Simulation summary

Y2O3 [Pbcn] / HSE06@PBE / theoretical band-gap energy 6.20 eV; vs observed: Y2O3 (bixbyite, Ia-3): band gap = 5.5 eV
ZrHfS4, freestanding sheet, uniaxial Δa/a0 = +2.4%, with a the shortest lattice vector / GGA-PBE / theoretical band-gap energy 1.27 eV
Sn2Ge3Si3 [P3m1] / HSE / theoretical band-gap energy 0.00 eV
In2TlLiC2 [P-6m2, hexagonal] / GGA-PBEsol / theoretical band-gap energy 0.00 eV
MoN [C2/m] / DFT-LDA / theoretical band-gap energy 0.00 eV; vs observed: MoN (P63mc): band gap = 0 eV (a metal, no gap)
Pb2Pd2Yb [I4/mmm, tetragonal], at 3 GPa / PW91 / theoretical band-gap energy 0.00 eV
IrCu [P4/mmm] / LDA (VWN) / theoretical band-gap energy 0.00 eV
GeSb2Te4 (GST124) [R3m, rhombohedral] / r²SCANh (remark: doubtful: the step to a band edge, which was taken from another method's bands, may not hold here) / theoretical band-gap energy 0.33 eV
GeSi5C6 [P31m, trigonal] / PBE0@PBE / theoretical band-gap energy 3.86 eV
TaBaAsO2 [P4/mmm, tetragonal] / DFT-LDA / theoretical band-gap energy 0.00 eV
TiBaTe3 [Pm, monoclinic] / GGA-PBE / theoretical band-gap energy 0.00 eV
ReMo2S5Se, freestanding sheet, uniaxial Δa/a0 = -1%, with a the shortest lattice vector / WC / theoretical band-gap energy 0.00 eV
LiZnN (lithium zinc nitride) [F-43m, cubic], (110) in-plane biaxial strain of +1.6%, no out-of-plane cell relaxation / GW (G0W0@PBE) / theoretical band-gap energy 1.19 eV; vs observed: unstrained LiZnN (F-43m): band gap = 1.98 eV (photoacoustic spectroscopy)
half-Heusler PtScSb [F-43m, cubic] / r²SCANh / theoretical band-gap energy 1.13 eV
beta-Si3N4 [P63/m], +1.6% uniaxial strain along [0001] / HSE06@PBE / theoretical band-gap energy 5.36 eV; vs observed: unstrained Si3N4 (amorphous): band gap = 5.0 eV (stoichiometric)
InSbS3 [C2/m, monoclinic] / HSE06@PBE / theoretical band-gap energy 1.66 eV